Simulation summary

Formula & Symmetry & Case & Functional & Remark & Result & expt. \\
\hline
tetragonal Au2Ti & I4/mmm & (100) plane strained biaxially by +2.4% & HSE06 & - & net magnetization 0.26 μB/atom & - \\
CaNiSiGe2 & I4mm & - & MS2 & doubtful: it includes the strain energy of another functional's geometry & formation energy -0.40 eV per atom & - \\
orthorhombic CN3Ti4 & Pmmm & - & r²SCAN+SOC & - & average volume per atom 9.6 Å3/atom & - \\
orthorhombic ordered Ga0.5Al0.5P & Pmm2 & - & PET-OMAD-S (machine-learned potential) & without LO-TO splitting & highest optical phonon frequency at Γ 442 cm⁻¹ & - \\
SrCaPd2Ga2 & P-3m1 & - & r2SCAN & - & lowest Γ-point phonon frequency excluding acoustic modes (imaginary reported as negative) 69.12 cm⁻¹ & - \\
trigonal Hf2N3Na & P-3m1 & - & PBEsol & - & average volume per atom 12.4 Å3/atom & - \\
CaAgSb & F-43m & - & r2SCAN & - & average volume per atom 26.2 Å3/atom & CaAgSb (Pnma): volume 24.75 Å³/atom (diffraction) \\
monoclinic AsHSr & P2_1/m & - & rev-vdW-DF2 & - & calculated bandgap 0.47 eV & - \\
hexagonal Cu2Nb & P6/mmm & - & PBEsol & - & density of states within about 0.2 eV of the Fermi energy 0.319 states/eV per atom; mean Fermi velocity ⟨v_F⟩ 5.114 10⁵ m/s; G_H 90.33 GPa; Young's modulus (Voigt–Reuss–Hill average) 233.1 GPa; single-crystal elastic constant C11 332.5 GPa; single-crystal elastic constant C12 119.9 GPa & - \\
Pb2SiGe3 & Imm2 & on the lattice of Sn2SiGe3 & PBEsol & - & density of states within about 0.2 eV of the Fermi energy 0.186 states/eV per atom & - \\
In2Si2O7 & C2/m & +2% uniaxial strain along [001] & SOGGA & without LO-TO splitting & highest optical phonon frequency at Γ 1124 cm⁻¹ & unstrained In2Si2O7 (C2/m): highest zone-centre phonon 1175 cm⁻¹ (infrared spectroscopy) \\
hexagonal diamond Si & P63/mmc & +1.5% biaxial strain in the (0001) plane, other dimensions held & SCC-DFTB (tight binding) & - & lowest Γ-point phonon frequency excluding acoustic modes (imaginary reported as negative) 127.8 cm⁻¹ & - \\
orthorhombic Ge4HfTa4Ti2Zr & Amm2 & under 16 GPa & r²SCAN+SOC & - & calculated bandgap 0.00 eV & - \\
β′-molybdic anhydride & - & +2.25% shear deformation between [010] and [001] & HSE06 & - & calculated E_g (direct) 2.851 eV & MoO3 (orthorhombic alpha-MoO3, Pnma): smallest direct gap 3.2 eV (nanostructure, diffuse reflectance spectroscopy) \\
tetragonal Ag4Te4Ti & I-42m & - & PET-OMAD-S+D3(BJ) (machine-learned potential) & - & formation energy -0.09 eV per atom & - \\
Mg3BN3 & P4/mmm & +3.6% shear strain between [110] and [001] & rSCAN & - & E(ε) − E(0) 1.304 meV/atom; τ 1.125 GPa & - \\